a (001)-oriented CoGa2N3 surface in P-4m2, #115 was studied in r2SCAN meta-GGA, where its ionization energy equals 5.43 eV.
Within r2SCAN meta-GGA, La10Ir23 in P-3m1, #164 is found to have a formation energy of -0.68 eV/atom.
carborundum in Aem2, #39 was studied in a calculation of effective masses (r²SCAN on HSE06's structure, without spin-orbit coupling), where its holes' distance to the next band at their edge equals 0.03 eV.
Within r²SCAN+rVV10, Ca4P2I in R-3m is found to have a net magnetic moment of 0.00 μB/atom.
In experiments on MoO3 (orthorhombic, Pnma), the cohesive energy is 2136 kJ/mol (atomization energy at 0 K). In experiments on MoO3 (rhombic, Pnma), the density is 4.7 g/cm³. Within r2SCAN meta-GGA, molybdic anhydride in C2/c, #15 is found to have a density of 4.01 g/cm³ and a cohesive energy of 5.57 eV/atom.
Within r2SCAN meta-GGA, GdAgGe28Te6Se24 in Pm, #6 (remark: the magnetic order is undecided) is found to have a largest atomic moment of 6.99 μB, a magnetisation of 0.05 T and a lead of parallel spins over the best other order of 0.0 meV per magnetic atom.
Within r2SCAN meta-GGA, LiMgZrTaN4 in C2, #5 is found to have a shear modulus of 112 GPa and a Young's modulus of 275 GPa.
a (110)-oriented Fe7Al surface in I4/mmm, #139 was studied in r2SCAN meta-GGA, where its surface energy equals 2.35 J/m2.
Within r2SCAN meta-GGA, NbFeAs4 in Cm, #8 (remark: the magnetic order is undecided) is found to have a largest atomic moment of 2.82 μB, a magnetisation of 0.30 T, a size of the spin polarisation at Fermi level of 33 % and a lead of parallel spins over the best other order of 5 meV per magnetic atom.
Within r2SCAN meta-GGA, Hf10C6As5 in P2/m is found to have a formation energy of -0.98 eV/atom.
Experiment gives ThCo (Cmcm) a volume of 21.16 Å³/atom (diffraction). ThCo in P63/mmc was studied in r²SCAN+rVV10, where its volume equals 20.9 Å³/atom.
As measured, TaC (Fm-3m) has a work function of 3.93 eV (298 K). The (100) surface of rock-salt TaC in Fm-3m was studied in r2SCAN meta-GGA, where its work function equals 3.59 eV.
OsIr3Al5 in Cmmm, #65 was studied in r2SCAN meta-GGA, where its net magnetic moment equals 0.00 μB/atom.
Within r2SCAN meta-GGA, SrRuSi in P4/nmm, #129 is found to have a shear modulus of 29 GPa and a Young's modulus of 67 GPa.
Within r2SCAN meta-GGA, VReSi4 in C2/m, #12 is found to have a net magnetic moment of 0.00 μB/atom.
Li2GeI4 in R-3m, #166 was studied in r²SCAN+rVV10, where its shear modulus equals 7 GPa and its Young's modulus equals 18 GPa.
Within HSE06 hybrid DFT, Cs8NaLi3Ge12As4 in R3, #146 is found to have a volume of 32.9 Å³/atom.
Within r2SCAN meta-GGA, In3As5O12 in I-43m, #217 is found to have a volume of 13.6 Å³/atom.
Within r2SCAN meta-GGA, cobalt diboride in Pnma, #62 is found to have a volume of 8.1 Å³/atom.
Within the study of doping limits (r²SCAN, against HSE06's band edges), Na8Sn4O11 in P1, #1 is found to have a n-type doping limit below the conduction-band bottom of 1.00 eV and a p-type doping limit above the valence-band top of 0.91 eV.
SnTa2TeO10 in P1, #1 was studied in r2SCAN meta-GGA, where its bulk modulus equals 138 GPa.
Ni4Pd in Immm, #71 was studied in r2SCAN meta-GGA, where its largest atomic moment equals 0.87 μB, its magnetisation equals 0.69 T, its size of the spin polarisation at Fermi level equals 77 % and its lead of parallel spins over the best other order equals 26 meV per magnetic atom.
Within r²SCAN+rVV10, Mg2SI2 in P-3c1 is found to have a volume of 27.4 Å³/atom.
Within r2SCAN meta-GGA, a (112)-oriented TbCu2Si2 surface in I4/mmm, #139 is found to have a surface energy of 1.57 J/m2.